Computed values

Compound & Symmetry & Case & Theory & Remark & Result & expt. \\
\hline
monoclinic Ga$_2$S$_3$ & - & - & PW91 & - & calculated largest spacing between adjacent energy levels near the Fermi level 1.721 eV; calculated ε(lowest unoccupied) − ε(highest occupied) 1.721 eV & band gap 3.4 eV \\
CdTeMoO$_6$ & P$\bar{4}$2$_1$m & isolated sheet, 1 layer & HSE06@PBE & - & electron affinity (EA) 4.22 eV & - \\
Pb5S4Te & R-3m & (11-20) surface, 8.6 Å film & HSE03 & - & calculated band-gap energy 1.71 eV & - \\
titanium vanadium oxide TiVO$_4$ & Cmmm & (010) surface, 9.8 Å film & PBEsol & - & N(E) within ~0.2 eV of E$_F$ 0.344 states/eV per atom; spin polarization near the Fermi level 99.09 %; maximum local spin moment 1.330 Bohr magnetons & - \\
rutile-type ZnF$_2$ & - & Au atom occupying a Zn lattice site (Au$_{\mathrm{Zn}}$), 1 in 8 & r2SCAN & - & lattice constant a 4.736 Å; cell parameter along the c axis 3.224 Å; mean distance between the dopant and its 6 nearest neighbours 2.253 Å; atomic volume change ΔΩ/Ω$_0$ 4.037 % & - \\
magnesium zinc fluoride MgZn$_3$F$_8$ & Immm & neutral F vacancy (V$_{\mathrm{F}}$) (site 1 of 3), 36-atom cell & r²SCAN+D4 & - & net spin magnetisation per cell 1 Bohr magnetons; maximum local spin moment 0.050 Bohr magnetons & - \\
WSeTe & P-3m1 & sheet, 1 layer & rev-vdW-DF2 & doubtful & electron affinity (EA) 3.40 eV & - \\
Pb$_5$Sn$_2$S$_4$Se$_3$ & Imm2 & - & PBE & - & enthalpy of formation -0.53 eV/atom & - \\
Hf$_3$S$_4$Se$_2$ & Cm & - & PBE+D3(BJ) & - & calculated largest spacing between adjacent energy levels near the Fermi level 0.638 eV; calculated ε(lowest unoccupied) − ε(highest occupied) 0.638 eV & - \\
monoclinic InGaAl2Sb4 & Cm & - & PBE & - & average distance from Al to its 4 nearest neighbors 2.709 Å & - \\
Zn$_3$SSe$_2$ & P3m1 & - & PBEsol & - & calculated largest spacing between adjacent energy levels near the Fermi level 1.325 eV; calculated ε(lowest unoccupied) − ε(highest occupied) 1.325 eV & - \\
Mg-Pb compound MgPb & C2/m & (100) surface, 16.4 Å film & PBEsol & - & work function φ 3.76 eV & - \\
vanadium nitride VN & P6$_3$/mmc & Mn atom occupying a vanadium lattice site (Mn$_{\mathrm{V}}$), 1 in 18 & MACE-MPA-0 (machine-learned potential) & - & substitutional energy 1.14 eV & - \\
Mo-Pt compound MoPt & - & (001) thin film, about 10 Å thick ({10-10} on the underlying hexagonal axes), with Ag for the outermost Pt & PBE & - & N(E) within ~0.2 eV of E$_F$ 1.056 states/eV per atom & - \\
AgTlTe & Pnma & (010) surface, 7.3 Å film & LDA & - & VBM depth below vacuum 4.63 eV & - \\
hcp Mg & P63/mmc & (10-10) surface, 5.5 Å film & EAM (force field) & - & surface energy 0.38 J m-2 & Mg (P63/mmc): mean surface energy 0.79 J/m² \\
L12 PdCu$_3$(111) surface & Pm$\bar{3}$m & 4.2 Å film & PBEsol & - & work function φ 5.06 eV & - \\
Nb-Ni-Al compound NbNi$_2$Al & Fm$\bar{3}$m & - & r2SCAN & - & calculated band-gap energy 0.00 eV & band gap 0 eV (a metal, no gap) \\
CdZnSeTe(11$\bar{2}$0) surface & R3m & 8.6 Å film & PET-OMAD-S (machine-learned potential) & - & surface energy 0.31 J m-2 & - \\
Hg$_2$Zn$_3$S$_4$Se & R3m & - & Stillinger-Weber (force field) & - & shear modulus (VRH average) 28.36 GPa; VRH-averaged elastic modulus E 76.26 GPa; elastic stiffness constant C$_{11}$ 122.8 GPa; elastic stiffness constant C$_{12}$ 62.11 GPa; elastic stiffness constant C$_{13}$ 59.60 GPa; elastic stiffness constant C$_{33}$ 127.8 GPa & - \\
strontium silver arsenide SrAgAs & P6$_3$/mmc & (11$\bar{2}$0) surface, 8.9 Å film & LDA & - & surface energy 1.02 J m-2 & - \\
PdNiGeSi & Pmm2 & - & PBEsol & - & aggregate shear-wave velocity V$_S$ 2.449 km s⁻¹; Θ$_D$ (elastic) 345.6 K & - \\
titanium molybdenum nitride TiMoN & I$\bar{4}$m2 & - & MACE-MPA-0 (machine-learned potential) & - & lowest Γ-point phonon frequency excluding acoustic modes (imaginary reported as negative) 127.2 cm^-1 & - \\
Sr$_2$SeS & P4/mmm & - & LAK & - & cell volume per atom 29.9 Å3/atom & - \\